Calculated properties

Task: estimate the PET-OMAD-S (machine-learned potential) result for rock-salt YS (at 0.5 gigapascals).
Answer: bulk modulus B_0 99 GPa
Experimentally, YS (Fm-3m) at ambient pressure has a bulk modulus of 96.95 GPa (single crystal, from ultrasonic single-crystal elastic constants).

Q: What does PBE give for KF (Fm-3m)?
A: The bulk modulus B_0 is 29 GPa.
When it is measured, the bulk modulus is 30.5 GPa (NaCl structure, 298 K, adiabatic).